DFT results

compound	space group	case	functional	result	measured
Ba3 Cd1 O9 Ta2	No. 164	Nb_Ta, 1 in 4	GGA-PBE	unit-cell parameter a 5.950 Å; c-axis lattice parameter 7.356 Å; mean dopant–neighbour distance over the 6 closest atoms 2.024 Å; relative variation of the volume per atom -0.042 %	-
Hf1 Se4 Ti1	No. 164	-	r2SCAN+D3(BJ)	unit-cell parameter a 3.653 Å; c-axis lattice parameter 12.20 Å	-
Al1 Ga3 N4	No. 156	-	DFT-LDA	unit-cell parameter a 3.140 Å; c-axis lattice parameter 10.21 Å	-
Li1 P1 Si1 Zr1	No. 129	-	DFT-LDA	unit-cell parameter a 3.537 Å; c-axis lattice parameter 9.594 Å	-
Ba1 O6 Sr1 Ti1 Zr1	No. 84	substitutional vanadium impurity at the Zr site, 1 in 4	GGA-PBEsol	unit-cell parameter a 5.674 Å; c-axis lattice parameter 8.036 Å; mean dopant–neighbour distance over the 6 closest atoms 1.959 Å; relative variation of the volume per atom -1.707 %	-
Hf1 Pt1 Se2 Te2	No. 156	-	r2SCAN+D3(BJ)	unit-cell parameter a 3.859 Å; c-axis lattice parameter 12.15 Å	-
Ge1 Li4 S6 Si1	No. 8	Zn_Li (site 2 of 2), 1 in 12	GGA-PBE	unit-cell parameter a 6.771 Å; b 11.63 Å; c-axis lattice parameter 6.295 Å; mean dopant–neighbour distance over the 4 closest atoms 2.379 Å; relative variation of the volume per atom 0.464 %	-
2H-GaAs	-	-	GGA-PBE	unit-cell parameter a 4.049 Å; c-axis lattice parameter 6.672 Å; crystallographic density Dx 5.070 g/cc; mean distance to the closest neighbouring atom 2.484 Å; average distance d_avg from Ga to the 4 nearest atoms 2.487 Å	a = 3.989, c = 6.564 Å (powder); GaAs (cubic, F-43m): density 5.32 g/cm³ (298 K)